PET-OMat-S (machine-learned potential) run on Mg₂PbS₃O₁₂ (P6₃/m), neutral interstitial H, 36-atom cell, from the pure elements finished: formation energy = 2.57 eV
r²SCAN run on TiCd (P4/nmm), (100) surface, 4.3 Å film finished: N(E) within ~0.2 eV of EF = 1.174 states/eV per atom
GGA-PBEsol run on In₄Au (Ccce), (110) surface, 8.6 Å film finished: N(E) within ~0.2 eV of EF = 0.411 states/eV per atom
r²SCAN run on In2AlAs2Sb (Imm2), (100) surface, 6.4 Å film finished: computed Eg = 0.53 eV
GGA-PBEsol run on MoGeSi (Fdd2) finished: formation energy from the elements = -0.31 eV atom⁻¹
GGA-PBEsol run on CdPbTe₂ (R3̄m), neutral Te on the Pb site, 28-atom cell, from the pure elements finished: formation energy = 1.35 eV
r2SCAN0 run on Sr2TiSnO6 (I4/m) finished: computed Eg = 5.49 eV
PBE+D3(BJ) run on GeSiN₂O (P2₁), (100) surface, 14.4 Å film finished: EA = 3.85 eV
DFT-LDA run on Pd (Fm-3m), Ni substituting for Pd, 1 in 27 (remark: doubtful) finished: N(E) within ~0.4 eV of EF = 1.613 states/eV per atom
CHGNet 0.3.0 (machine-learned potential) run on BiSb3Te6, sheet finished: mixing energy relative to isostructural Sb₂Te₃ and Bi₂Te₃ sheets = -10.42 meV atom⁻¹
r2SCAN+rVV10 run on SnGeSb₂Te₅ (Cm), As on the Te site (site 2 of 5), 1 in 20 (remark: doubtful: it includes the strain energy of another functional's geometry) finished: energy of substitution = 0.92 eV
GGA-PBEsol run on ReSTe (F-43m), (001) surface, 15.1 Å film finished: γ_surf = 0.65 J m⁻²
GGA-PBEsol run on TiSi₃O₈ (Immm), As on the O site (site 2 of 3), 1 in 24 finished: lattice parameter a = 5.474 angstrom, b-axis lattice constant = 5.992 angstrom, c lattice constant = 7.423 angstrom, average of the 3 shortest interatomic distances from the doping site = 2.331 angstrom, relative change in volume per atom = 19.38 %
revPBE+D3(BJ) run on Ga₅AlP₆ (Cm), (010) surface, 11.7 Å film finished: EA = 4.13 eV
GGA-PBE run on TaNbP2 (Pc) finished: formation energy referenced to the I41md phases of NbP and TaP = -0.500 meV atom⁻¹
MACE-MPA-0 (machine-learned potential) run on monoclinic Ga₂Se₃, (010) surface, 11.7 Å film finished: γ_surf = 0.27 J m⁻²
PBEsol+D3(BJ) run on alpha-Si₃N₄, Ge on the Si site (site 2 of 2), 1 in 12 (remark: doubtful: it includes the strain energy of another functional's geometry) finished: energy of substitution = 2.55 eV
GGA-PBEsol run on BaSrTi2O6 (I4mm), N substituting for O (6-fold site), 1 in 24 finished: energy of substitution = 5.21 eV
DFT-LDA run on ordered Ga₀.₄Al₀.₆As (Cm), (112̄0) surface, 8.0 Å film finished: EA = 4.19 eV
GGA-PBEsol run on HfZrTi4N6 (C2) finished: density = 7.441 g/cm³, ⟨dNN⟩ = 2.122 angstrom, lattice parameter a = 5.298 angstrom, b-axis lattice constant = 9.189 angstrom, c lattice constant = 5.299 angstrom, angle β between the conventional lattice vectors a and c = 109.4 deg
PBE+D3(BJ) run on ordered MoSe₀.₅S₁.₅ (Cm), nanosheet, 1 layer finished: ⟨dNN⟩ = 2.421 angstrom, thickness t measured between outermost atomic centres = 3.294 angstrom, lattice parameter a = 3.184 angstrom, b-axis lattice constant = 5.510 angstrom
GGA-PBEsol run on corundum V₂O₃ (R3̄c) finished: cell volume per atom = 9.3 Å3/atom [observed: volume = 9.86 Å³/atom (diffraction)]
EAM (force field) run on Mo₅W₂ (C2/m), (100) surface, 4.7 Å film finished: γ_surf = 3.18 J m⁻²
PBE+D3(BJ) run on ordered SnS₁.₅Te₀.₂₅Se₀.₂₅ (Pm) finished: formation energy from the elements = -0.44 eV atom⁻¹
r²SCAN run on zinc blende BP (F4̄3m), (110) surface, 6.4 Å film finished: EA = 5.09 eV
PET-MAD-S 1.6 (machine-learned potential) run on AlInCTe (R3m) finished: GH = 25.11 GPa, Hill-averaged Young's modulus = 65.55 GPa, elastic tensor component C11 = 136.3 GPa, elastic tensor component C12 = 41.48 GPa, elastic tensor component C13 = 24.89 GPa, elastic tensor component C33 = 75.89 GPa
LAK run on AlGa₂SbAs₂ (Imm2), (100) surface, 8.3 Å film finished: EA = 3.88 eV
PBE+D3 run on c-BAs finished: GH = 127.6 GPa, Hill-averaged Young's modulus = 288.8 GPa, elastic tensor component C11 = 267.5 GPa, elastic tensor component C12 = 62.45 GPa, elastic tensor component C44 = 147.7 GPa, Poisson's ratio from the Hill-averaged bulk and shear moduli = 0.132 [observed: shear modulus = 128 GPa (zincblende, single crystal, averaged), Young's modulus = 388 GPa (cubic, single crystal), C11 = 285 GPa (zinc blende, single crystal, surface acoustic waves and picosecond ultrasonics), C12 = 79.5 GPa (zinc blende, single crystal, from C11 and literature bulk modulus), C44 = 173 GPa (single crystal, 295 K, picosecond interferometry), Poisson's ratio = 0.22 (cubic)]
GGA-PBE run on GaCuBaP₂ (I4̄m2), neutral Cu vacancy defect, 25-atom cell (remark: doubtful) finished: N(E) within ~0.4 eV of EF = 0.215 states/eV per atom
GGA-PBEsol run on Pd2AuInSn (P3m1), Fe substituting for Pd (next to 3 Au, 2 In, 3 Pd and 3 Sn), 1 in 12 (remark: doubtful) finished: M_tot per cell = 1.872 μB
PET-OMat-S (machine-learned potential) run on Rb2PtC2 (P-3m1), (11-20) surface, 8.2 Å film finished: γ_surf = 0.30 J m⁻²
PET-OMat-S (machine-learned potential) run on Si₆Ge₅Sn (P3m1) finished: GH = 46.35 GPa, Hill-averaged Young's modulus = 113.4 GPa, elastic tensor component C11 = 134.9 GPa, elastic tensor component C12 = 36.15 GPa, elastic tensor component C13 = 31.00 GPa, elastic tensor component C33 = 148.5 GPa